Computed values

KFeSe2 [#15]; GGA-PBEsol; cell volume per atom 25.6 Å³/atom
Ta2Se3 [P21/m], +1.5% uniaxial strain along [100]; HSE; cell volume per atom 20.1 Å³/atom
C4H6Cl10Si4 [#2]; rVV10; cell volume per atom 18.3 Å³/atom [lab value: volume = 18.94 Å³/atom (293 K, diffraction)]
Sn2Cd2Se3Te [#12], pressurized to 1.5 GPa; r²SCAN; cell volume per atom 25.7 Å³/atom
Hf3Zn5 [#47]; r²SCAN; cell volume per atom 16.8 Å³/atom
HfV2C2 [#71]; MS-B86bl; cell volume per atom 12.1 Å³/atom
C6H4BCl3N2Se [#12], pressurized to 4.5 GPa; HSE06+D3(BJ); cell volume per atom 11.6 Å³/atom [lab value: C6H4BCl3N2Se (C2/m) at ambient pressure: volume = 14.43 Å³/atom (296 K, diffraction)]
UCo2Si2 [Fmmm], +2% biaxial strain in the (001) plane; MACE-MPA-0 (machine-learned potential); cell volume per atom 14.9 Å³/atom
Mg2SnSiAs4 [#82], (100) biaxial strain, ε = +1%; HSE; cell volume per atom 25.6 Å³/atom
ZnGa2Po4 [Fmm2]; GGA-PBEsol; cell volume per atom 32.2 Å³/atom
CoRuNiSi6 [#156]; MACE-MPA-0 (machine-learned potential); cell volume per atom 13.8 Å³/atom
high-temperature V3O5 [C2/c]; GGA-PBEsol; cell volume per atom 10.0 Å³/atom [lab value: volume = 10.17 Å³/atom (diffraction)]